First-principles data

Compound & Space group & Case & measured & Theory & Result \\
\hline
Ba$_{2}$GeSe$_{4}$ & P2$_{1}$/m, no. 11 & - & - & DD-r2SCANH & calculated min. direct gap 2.988 eV \\
scheelite scandium vanadate & - & -1% equibiaxial strain in (110) & unstrained ScVO4 (I41/amd): optical gap 3.49 eV (77 K, lowest band of the luminescence excitation spectrum) & HSE & calculated min. direct gap 3.848 eV \\
SiN2 & Pa-3 & +0.5% uniaxial strain along [110] & - & r2SCAN+D3(BJ) & calculated min. direct gap 6.358 eV \\
B$_{2}$NP & R3m, no. 160 & +1.5% equibiaxial strain in (10$\bar{1}$0) & - & QSGW & calculated min. direct gap 2.432 eV \\
MgZrN$_{2}$ & R$\bar{3}$m, no. 166 & at 10 GPa & - & GGA-PBEsol & calculated min. direct gap 1.935 eV \\
InAl$_{3}$Sb$_{4}$ & Pmm2, no. 25 & - & - & GLLB-SC & calculated min. direct gap 1.753 eV \\
Ba2H3Br & P-3m1 & +4.5% shear strain between [11-20] and [1-100] & - & PBE0 & calculated min. direct gap 4.074 eV \\
ilmenite-type magnesium metagermanate & - & (10$\bar{1}$0)-plane biaxial strain: +3%, cell clamped out of plane & unstrained MgGeO3 (Pbca): optical gap 5.68 eV (polycrystal, 295 K, diffuse reflectance) & HSE & calculated min. direct gap 5.491 eV; strain energy 21.75 meV/atom; average of the two in-plane principal stresses (tension taken as positive) 11.16 GPa \\
AlZn2SbSO5 & P1 & on the lattice of ScZn2SbSO5 & - & HSE & calculated min. direct gap 1.736 eV \\
Na2SnGeCl6 & R3 & -1.5% uniaxial strain along [1-100] & - & r²SCAN & calculated min. direct gap 4.131 eV \\
SrMg$_{2}$Se$_{3}$ & Immm, no. 71 & using the CaMg$_{2}$Se$_{3}$ cell parameters & - & SG4 & calculated min. direct gap 1.964 eV \\
Mg$_{2}$FeH$_{6}$ (magnesium iron hydride) & Fm$\bar{3}$m, no. 225 & at 20 GPa & - & B3LYP & calculated min. direct gap 4.762 eV \\
Ba$_{2}$GeO$_{4}$ (barium orthogermanate) & I4/mmm, no. 139 & - & - & GW (G0W0 from r2SCAN) & calculated min. direct gap 4.984 eV \\
CsKS & P42/mmc & - & - & GGA-PBEsol & calculated min. direct gap 1.955 eV \\
SiBr$_{4}$ (silicon tetrabromide) & I$\bar{4}$2m, no. 121 & at 4 GPa & - & DD-RSH-CAM & calculated min. direct gap 6.590 eV \\
ZnScAlSe$_{3}$Te & P1, no. 1 & - & - & GW (G0W0 from r2SCAN) & calculated min. direct gap 2.995 eV \\